Calculated properties

formula; space group; system; experiment; functional; remark; result
La2ZnCrO6; R-3; (11-20) surface, 11.1 Å film; -; DFT (PBEsol); -; net magnetic moment μ 0.2 μB per atom
TiSnS3Se; Imm2; (1 1 0)-oriented surface, d_slab = 5.0 Å; -; DFT (PBEsol); -; density of states N(E) averaged over approximately EF ± 0.2 eV 0.262 states/eV per atom
BaPdO3; P63mc; (11-20)-oriented surface, d_slab = 8.5 Å; -; r2SCAN meta-GGA; -; E_surf 0.8 J/m2
HfFe4Pd; F-43m; neutral Hf on the Fe site, relative to the pure elements, supercell of 24 atoms; -; r2SCAN meta-GGA; -; defect formation enthalpy ΔHf 1.1 eV
Cd3HgS2Se2; R3m; (11-20)-oriented surface, d_slab = 10.5 Å; -; r2SCAN+D4; doubtful: it includes the strain energy of another functional's geometry; E_surf 0.4 J/m2
InSb5Te9; P3m1; Si incorporated on the Sb sublattice (site 4 of 5), doped with 20% silicon; -; DFT-LDA; -; calculated highest occupied to lowest unoccupied eigenvalue gap 0.000 eV
Ca3CoMnO6; R-3c; -; Ca3CoMnO6 (R-3c): band gap 1.73 eV (film, UV-visible absorption); r2SCAN0; -; calculated bandgap 3.9 eV
Y6AlSb2; P-62m; neutral Y vacancy (11-fold site), 27-atom cell, from the pure elements; -; r2SCAN meta-GGA; -; defect formation enthalpy ΔHf 1.8 eV
InGaTe2; -; Pb substituting for In in a sheet, 1 in 9; -; DFT-LDA; doubtful; "total magnetic moment per cell 0.001 μ_B; largest atomic spin magnetic moment 0.000 μ_B"
Cs2TlSb; P21/m; (010) surface, 4.7 Å film; -; DFT (PBEsol); -; IP 2.8 eV
Cr3Si-type V3Ni; -; Pb incorporated on the Ni sublattice, 1 out of 8; -; DFT (PBEsol); -; substitutional energy 2.4 eV
Cd6S2SeTe3; Cm; -; -; DFT (PBEsol); -; direction-averaged hole mass mh (harmonic mean) 0.131 m0
TaMo3S7Se; P3m1; neutral Se on the S site (site 3 of 7), relative to the pure elements, supercell of 48 atoms; -; r2SCAN+D3(BJ); -; defect formation enthalpy ΔHf 0.6 eV
In3Al2N3As2; Cm; neutral In vacancy (site 2 of 3), 30-atom cell, from the pure elements; -; r2SCAN meta-GGA; -; defect formation enthalpy ΔHf 4.1 eV
Ti5TaAl6; Cmmm; -; -; HISS; -; density of states N(E) averaged over approximately EF ± 0.4 eV 0.451 states/eV per atom
BaZnGe3; I4mm; (1 0 0)-oriented surface, d_slab = 7.1 Å; -; EV93; -; calculated bandgap 0.0 eV